{"compound": "AlSb", "method": "r2SCAN+D4", "mean atomic volume [Å³ per atom]": 29, "expt.": "volume 28.86 Å³/atom (diffraction)"}
{"compound": "π-TmBO3", "method": "r2SCAN, with faces that a learned potential relaxed and DFT didn't", "energy of formation of a 5 nm nanocrystal based on surface slabs optimised with an ML potential instead of DFT [eV/atom]": -3.328}